Computed values

Calculations on CaMo2O4 (I41/amd) with r²SCAN0 yield a calculated minimum direct energy gap of 3.767 eV and a maximum local spin moment of 1.872 Bohr magnetons. With TPSS, we obtain for Rb2AuI (R-3m, rhombohedral) an E_f of -0.85 eV per atom. With TM, we obtain for ScInCdSe3 (Cmcm, orthorhombic) an E_f of -0.91 eV per atom. With r²SCAN+D3(BJ)-ATM+SOC, we obtain for In4GaAs5 (Imm2) (remark: doubtful: the gap is so narrow that the bands may be crossed or inverted) a calculated band gap of 0.06 eV. When In0.8Ga0.2As (alloy, zinc blende, F-43m) is measured, the band gap is 0.56 eV (film, 77 K, photoluminescence).